Formula & Space group & System & experiment & Functional & Remark & Formation energy [eV per atom] \\
\hline
C3 Ge1 Si2 & P3m1 & - & - & PET-OMAD-S (machine-learned potential) & doubtful: it includes the strain energy of another functional's geometry & 0.52 \\
Nb1 O4 Sb1 & Pnna & - & - & DFT (PBE) & doubtful: it includes the strain energy of another functional's geometry & -2.05 \\
Sb1 Sc1 Se1 Te2 & - & 2D slab & - & PET-OMAD-S (machine-learned potential) & - & -0.72 \\
C1 Mo1 Si1 W1 & P3m1 & - & - & DFT (PBE) & - & -0.06 \\
Ge1 La1 & Cmcm & - & - & r2SCAN meta-GGA & doubtful: it includes the strain energy of another functional's geometry & -0.59 \\
Hg1 Mg7 S6 Se2 & Cm & - & - & DFT (PBE) & - & -1.23 \\
C6 Ta5 Ti1 & P$\bar{3}$m1 & - & - & DFT (PBEsol) & - & -0.73 \\
TiMnS4 & P21/c & - & - & DFT-LDA & doubtful & -0.98 \\
CrVO3 & R3 & - & - & PBE+rVV10L & doubtful: it includes the strain energy of another functional's geometry & -2.17 \\
Ag1 In1 S1 Se1 & I2$_{1}$2$_{1}$2$_{1}$ & - & - & LAK & doubtful: it includes the strain energy of another functional's geometry & -0.66 \\
Bi1 O3 Sc1 & Cc & - & - & r2SCAN+rVV10 & doubtful: it includes the strain energy of another functional's geometry & -2.65 \\
Ir1 Mo1 Si1 & F$\bar{4}$3m & - & - & r2SCAN meta-GGA & doubtful: it includes the strain energy of another functional's geometry & -0.33 \\
Ni1 Sn4 Tm1 & Cmmm & - & - & DFT (PBE) & - & -0.32 \\
NaO & P63/mmc & - & Na2O2 (P-62m): formation enthalpy = -521 kJ/mol & PBEsol+D3(BJ) & doubtful: it includes the strain energy of another functional's geometry & -0.48 \\
Al2 B1 In1 N4 & P$\bar{4}$2m & - & - & RPBE & - & -0.49 \\
rhombohedral NaNbO$_{3}$ & R3c & - & NaNbO3 (orthorhombic perovskite, Pbcm): formation enthalpy = -1299 kJ/mol (powder, 298 K, oxide melt solution calorimetry with thermochemical cycle) & DFT (PBEsol) & - & -2.61 \\